crystal & symmetry & system & observed & theory & remark & result \\
\hline
PbZn₂Te₃ & Imm2, No. 44 & - & - & optB88-vdW & - & atomic volume 34.6 Å3/atom \\
W₃Ti & Fm3̄m, No. 225 & - & - & MACE-MPA-0 (machine-learned potential) & - & atomic volume 16.1 Å3/atom \\
ordered In₀.₅Al₀.₅S₀.₂₅Se₀.₇₅ & Cm, No. 8 & - & - & LDA & - & atomic volume 25.1 Å3/atom \\
WH & P6₃/mmc, No. 194 & (0001) plane strained biaxially by -4.5% & - & HSE & - & calculated band-gap energy 0.00 eV \\
Ca₂SbH & P4/nmm, No. 129 & - & - & TASK & - & hole effective mass (harmonic mean over directions) 0.539 m_e \\
LiBiF₆ & P312, No. 149 & - & LiBiF6 (R-3): volume 13.55 Å³/atom (diffraction) & r²SCAN & - & atomic volume 12.9 Å3/atom \\
Ca3GeN3 & R-3 & - & - & HLE17 & - & electron effective mass 0.83 m_e \\
PtTe₅ & P2/m, No. 10 & shear strain of +3.38% between the [010] and [100] directions & - & WC & - & density of states N(E) averaged over approximately EF ± 0.2 eV 0.278 states/eV per atom \\
half-Heusler TiRhSb & - & - & - & r²SCAN & - & calculated band-gap energy 0.94 eV \\
In2MnZnF6 & Fm-3m & - & - & rev-vdW-DF2 & doubtful: it includes the strain energy of another functional's geometry & formation energy from the elements -2.13 eV/atom \\
NaLiTe & P4₂/mmc, No. 131 & - & - & r²SCAN & - & electron effective mass 0.31 m_e \\
SnPbSi & Imm2 & on the lattice of SnGeSi & - & AM05 & - & density of states N(E) averaged over approximately EF ± 0.2 eV 0.176 states/eV per atom \\
Pb₂Cd₃S₃Te₂ & R3m, No. 160 & - & - & GGA-PBEsol & without LO-TO splitting & ω_max(Γ) 259 cm-1 \\
ordered Ga₀.₂₅Al₀.₇₅N & P3m1, No. 156 & [0001] axis strained uniaxially by +0.75% & Ga0.25Al0.75N (alloy, wurtzite, P63mc): band gap 5.25 eV (film, 300 K, deep-UV photoluminescence) & r²SCAN & - & calculated band-gap energy 3.83 eV \\
GeAsSe & Pnna & +2.25% uniaxial strain along [010], other dimensions held & - & r2SCAN+D3(BJ) & - & energy relative to the unstrained structure 2.905 meV per atom; longitudinal stress in uniaxial tension (+) or compression (−) 1.598 GPa \\
MgCd2HgS4 & I-42m & - & - & PET-OMAD-S (machine-learned potential) & - & C44 24.68 GPa; νH 0.370; isotropic aggregate VP 4.039 km s⁻¹; vt (polycrystal) 1.834 km s⁻¹; Debye temperature derived from elastic moduli 212.6 K \\